GW (G₀W₀@PBEsol) run on BiF5 (I4/m) finished: theoretical band gap = 4.7 eV
HSE06@PBE run on GaAlO3 (R-3) finished: theoretical band gap = 5.9 eV; vs observed: GaAlO3 (alloy, R-3c): band gap = 6.45 eV (film, XPS energy-loss onset)
PBE run on Mg5MnSe2Te4 (Cm) finished: theoretical band gap = 1.7 eV
LDA+U run on VTaO4 (Cmc2_1), at 10 GPa finished: theoretical band gap = 1.5 eV